DFT results

1. TiHf2NbO8 (P2): r2SCAN calculated energy band gap 0.00 eV
2. In2GaAlP4 (Cm), -1% biaxial strain in the (001) plane: r2SCAN low-frequency dielectric constant 11.5
3. rock salt HfN: r2SCAN single-crystal elastic constant C44 127.6 GPa, Voigt-Reuss-Hill Poisson ratio ν_VRH 0.258, longitudinal sound velocity v_l (polycrystalline) 6.090 km/s, isotropic aggregate V_S 3.477 km/s, Debye temperature from elastic constants 510.0 K; vs measured: C44 150 GPa (295 K, neutron scattering), Poisson's ratio 0.25 (cubic), Debye temperature 421 K (B1, calorimetric, computed per mole of metal atoms, not per mole of all atoms, low-temperature specific heat)
4. GaTe, two-dimensional crystal, +1.6% biaxial strain in its plane: PBE minimum optical phonon frequency ω_min at the Γ point (imaginary modes negative) 43.18 cm^-1
5. ordered ReS0.75Te1.25 (P3m1): LDA formation energy per atom -0.04 eV/atom
6. W4Ni3 (Fmm2): PET-OMat-S (machine-learned potential) (remark: without LO-TO splitting) highest Γ-point phonon frequency 256 cm^-1
7. KO4Br (I41/a): PET-OMAD-S (machine-learned potential) volume per atom 16.6 Å³/atom; vs measured: KO4Br (Pnma): volume 16.50 Å³/atom (diffraction)
8. ordered Ge0.125Si0.875 (P-43m): GFN1-xTB (tight binding) volume per atom 22.3 Å³/atom